| crystal | space group | system | functional | remark | me* [m₀] | observed |
|---|---|---|---|---|---|---|
| In2GaAlS6 | Cm | - | LDA | - | 0.17 | - |
| LiYHfZrO6 | I-4 | - | RPBE | - | 1.26 | - |
| BiSbO3 | R-3 | - | r2SCAN | - | 0.72 | - |
| TiSiO4 | Pmma | on the lattice of SnSiO4 | PBE | doubtful | 1.48 | - |
| CdZnSeTe | P3m1 | +2.25% biaxial strain in the (11-20) plane | PBE+D3(BJ) | - | 0.07 | - |
| cristobalite-like BPO4 | - | - | PBE | - | 0.58 | - |
| Pb2ZrSnO6 | Pmm2 | - | PBE+U | - | 0.46 | - |
| BaMoSe4 | I4_1/a | - | WC | - | 1.05 | - |
| GaAl3N4 | Pm | - | PBE+D3(BJ) | - | 0.27 | - |
| BiTeCl | P63mc | - | r2SCAN+SOC | - | 0.46 | BiTeCl (P63mc): electron mass 0.2 m_e (doped, in the basal plane, Shubnikov-de Haas oscillations) |
| open-framework Si (Si24) | Cmcm | at 4 GPa | GLLB-SC | - | 0.29 | Si (phase not stated) at ambient pressure: electron mass 0.19 m_e (light electrons (smaller of two masses)) |
| SnGeSSe | Pm | (001) in-plane biaxial strain of +1.5% | r2SCAN+rVV10 | doubtful: the k-points may have missed a band edge, or a crossing of bands | 0.36 | - |